Calculated properties

| formula | symmetry | theory | result | experiment |
|---|---|---|---|---|
| Ba3Ti2GeO9 | Cm | r2SCAN, of the electrons alone | refractive index 2.307; birefringence δ 0.031 | - |
| AlTc3MoB4 | Pmm2 | a learned potential, which relaxed it where DFT didn't | volume V from ML-potential-only geometry optimization 10.22 Å³/atom; formation energy ΔE_f predicted by a machine-learned interatomic potential (MLIP) for its own relaxed structure -0.421 eV atom⁻¹; ML-potential energy above competing phases at the potential's own optimised structure 28 meV/atom | - |
| Al5CuSe8 | F-43m | r2SCAN | electron effective mass 0.19 m₀ | - |
| Sn2Cs2S5 | C2/c | HSE06 | calculated smallest direct band-gap energy E_g,dir 2.98 eV | - |
| WK4Cs2O6 | P-3m1 | r2SCAN | mean atomic volume 21.1 Å³/atom | - |
| ThPb3 | Pm-3m | r2SCAN+rVV10 | mean atomic volume 28.8 Å³/atom | volume = 28.68 Å³/atom (diffraction) |
| CuAu-type GaInP2 | - | r2SCAN+rVV10 | frequency of the softest optical mode at the Brillouin-zone center 83 cm-1; maximum zone-center phonon frequency with LO-TO splitting 371 cm-1 | - |
| RuLa2C | R-3m | r2SCAN | maximum local magnetic moment 0.75 μB; μ_0M_s 0.09 T; abs(P(E_F)) 60 %; energy change from FM to the most stable non-FM ordering 23 meV per magnetic atom | - |
| TiLi2SiO5 | Pmn21 | r2SCAN | mean atomic volume 10.1 Å³/atom | - |
| Li2Si6O13 | C2 | r2SCAN+rVV10 | static k value 4.1 | - |
| ScHfZr2 | P-6m2 | r2SCAN | E_f 0.01 eV atom⁻¹ | - |
| SnTe | Cmcm | HSE06 | calculated smallest direct band-gap energy E_g,dir 0.86 eV | SnTe (rock salt, Fm-3m): band gap = 0.18 eV |
| K2PtH2F2 | I4/mmm | r2SCAN | magnetic moment 0.00 μB per atom | - |
| Os3ReNb4 | Im-3m | PBE0 | E_f -0.31 eV atom⁻¹ | - |
| LiSbS2 | Fdd2 | r2SCAN | minimum directional electron effective mass 0.21 m₀; maximum directional electron effective mass 1.36 m₀; electron density-of-states effective mass 1.01 m₀; vertical energy gap from the conduction band edge to the next band up 0.00 eV; minimum CB to CB+1 separation ΔE_min around the CBM 0.00 eV; m_h* along the lightest direction 0.14 m₀ | - |
| rhombohedral YOF | - | an independent-particle absorption spectrum (r2SCAN, shifted to HSE06's gap) | threshold energy hν for an absorption coefficient of 1 per micron 6.66 eV; independent-particle electronic dielectric constant 3.13; Abbe number 59.7; polarization-dependent absorption edge shift 0.63 eV; calculated absorption onset relative to the band gap 0.02 eV | - |